Q: What does MACE-MPA-0 (machine-learned potential) give for NiHfGeSi (Pmn2_1)?
A: The bulk modulus is 97 GPa.

Q: What does PBEsol give for the (11-20) In5P3As2 surface (R3m) (film thickness 6.3 Å)?
A: The E_surf is 0.7 J/m^2.

Q: What does MACE-MPA-0 (machine-learned potential) give for W2MoO9 (Cmmm)?
A: The bulk modulus is 159 GPa.

Task: estimate the PBEsol result for iron (Fm-3m).
Answer: volume 10 Å³/atom
Experimentally, it has a volume of 11.58 Å³/atom (diffraction).

Task: estimate the PBE result for the (001) GeSiO4 surface (P2_1/c) (film thickness 9.4 Å).
Answer: calculated electronic band gap 2.7 eV

Q: What does rev-vdW-DF2 give for the (100) Pd2GeSi surface (Pmn2_1) (film thickness 3.5 Å) (remark: doubtful: it includes the strain energy of another functional's geometry)?
A: The E_surf is 1.3 J/m^2.

Q: What does SCAN give for the (110) surface of WGeSi (I4mm) (11.5 Å film) (remark: doubtful: it includes the strain energy of another functional's geometry)?
A: The E_surf is 2.3 J/m^2.

Q: What does r2SCAN give for SnHf3Y4O14 (R-3m)?
A: The electron effective mass m* is 0.69 m_e.

Task: estimate the LDA result for a freestanding sheet of PtSSe (P2_1/m) (1L).
Answer: cleaving energy 0.5 J/m^2

Q: What does PBEsol give for cubic strontium fluoride (Fm-3m)?
A: The hole eff. mass (directional harmonic avg.) is 2.114 m_e and the highest Γ-point phonon frequency of the simulation cell is 350.7 cm-1.

Q: What does PET-OMat-S+D3(BJ) (machine-learned potential) give for SrCaH4 (Pmn21)?
A: The volume is 13 Å³/atom.

Task: estimate the HSE06@PBE result for the (110) Pb7S6Se surface (C2/m) (film thickness 8.3 Å).
Answer: calculated electronic band gap 1.8 eV

Q: What does PW91 give for Mo2WTaP4 (Pmm2) (ε_biaxial = -0.8%, strain plane (001) in the ordered-cell basis)?
A: The density of states N(E) averaged over approximately E_F ± 0.4 eV is 0.381 states/eV per atom.

Task: estimate the PBE result for a neutral Al antisite on the N site in wurtzite aluminum nitride (supercell of 36 atoms).
Answer: mean outward displacement of first-shell atoms from the defect site 0.383 Å and maximum atomic displacement in the host lattice 0.745 Å

Q: What does revTPSS give for Ta3ZrC4 (Pm-3m) (remark: doubtful: it includes the strain energy of another functional's geometry)?
A: The mixing energy relative to TaC and ZrC in the Fm-3m structure is -2.729 meV atom⁻¹.

Task: estimate the PBE result for NiCoB2 (Amm2).
Answer: density of states N(E) averaged over approximately E_F ± 0.2 eV 0.516 states/eV per atom and mean Fermi speed 3.348 10⁵ m/s

Task: estimate the HSE06@PBE result for the (10-10) Zn2SSe surface (P6_3mc) (film thickness 10.3 Å).
Answer: ionization potential 6.3 eV

Q: What does HSE06@PBE give for the (100) magnesium metasilicate surface (C2/m) (film thickness 12.6 Å)?
A: The calculated electronic band gap is 6.3 eV.
As measured, bulk MgSiO3 (enstatite, Pbca) has a band gap of 8.8 eV (300 K, normal-incidence specular reflectance).

Task: estimate the PBE result for the (010) surface of ScCoSi (Pnma) (4.0 Å film) (remark: doubtful: it includes the strain energy of another functional's geometry).
Answer: E_surf 2.1 J/m^2

Task: estimate the PBEsol result for GaAlIn2N4 (Pm).
Answer: calculated width of the largest electronic gap close to E_F 0.602 eV and calculated HOMO-LUMO energy gap ΔE_HL 0.602 eV

Task: estimate the PBEsol result for the (11-20) surface of Ag2CuIn (P3m1) (8.9 Å film) (remark: doubtful).
Answer: density of states N(E) averaged over approximately E_F ± 0.2 eV 0.410 states/eV per atom

Q: What does LDA give for SnLiMg (F-43m)?
A: The calculated electronic band gap is 0.0 eV.

Q: What does PBEsol+D3 give for Ga4Al2P3As3 (P1) (remark: doubtful: it includes the strain energy of another functional's geometry)?
A: The formation energy is -0.4 eV/atom.

Task: estimate the PBE result for the (10-10) Al3Ba3SiGe2 surface (R32) (film thickness 6.6 Å).
Answer: work function Φ 3.2 eV